Computed values

Li2BaSnO4 [I-42m]; PBEsol; calculated Eg (direct) 2.662 eV
HfSi [P63/mmc]; r2SCAN; V/N 23.7 Å³ per atom [experimental value: HfSi (Pnma): volume 16.97 Å³/atom (diffraction)]
MgNbPt2 [P4/mmm]; PBEsol; stiffness matrix element C13 129.6 GPa; stiffness matrix element C33 245.9 GPa; stiffness matrix element C44 118.9 GPa; intraband plasma frequency ωp (isotropic average) 5.530 eV; in-plane Drude plasma frequency 5.514 eV; bare c-axis plasma frequency ωp,c 5.562 eV
caesium hexachloroniobate(V) (CsNbCl6) [R-3], at 6 gigapascals; PBEsol; lowest zone-centre optic mode frequency (negative when imaginary) 79.04 cm⁻¹
Ta2Si3C4Ge [I-4m2], (110)-plane biaxial strain: -4.5%, cell clamped out of plane; HSE06; electronic density of states near the Fermi level (within about 0.2 eV) 0.396 states/eV per atom; total energy per atom referenced to zero strain 74.22 meV/atom; average in-plane stress (tensile positive) -21.24 GPa
orthorhombic perovskite yttrium indate; r2SCAN; static relative permittivity 35.3 [experimental value: YInO3 (hexagonal, P63cm): static permittivity 10 (298 K, impedance analysis)]
Zr3Se4Te2 [P3m1]; rVV10; bulk elastic modulus 32 GPa
YMgLa2 [Fm-3m]; MS-PBEl; V/N 33.3 Å³ per atom
scandium monosilicate (Sc2SiO5) [Cmc2_1]; HSE12; calculated Eg (direct) 6.541 eV
HgPb2I3Cl [Cm]; PBEsol (remark: doubtful: the cell and its end members may not have kept one structure); energy relative to the composition-weighted average of HgPb2Cl4 and HgPb2I4 in their C2/m forms 8.155 meV/atom
RbK3S2 [P-4m2]; MACE-MPA-0 (machine-learned potential); formation energy per atom -1.05 eV per atom
NbRu2Fe [I4/mmm]; LDA; electron spin polarization in an energy window around EF -25.68 %; largest on-site spin moment 3.001 μ_B
ScGaAl2N4 [Cmmm]; r2SCAN; formation energy per atom -1.25 eV per atom
Sc3FeRh2 [P4/mmm]; HSE06 (remark: doubtful); formation energy per atom -0.83 eV per atom
K5AuO2S [P4/mmm]; PBEsol; lowest zone-centre optic mode frequency (negative when imaginary) 48.96 cm⁻¹; average high-frequency dielectric constant 3.140; long-wavelength index of refraction (isotropic average) 1.772
Ti5Te [Cmmm]; PBEsol (remark: without LO-TO splitting); highest Γ-point phonon frequency 271 cm⁻¹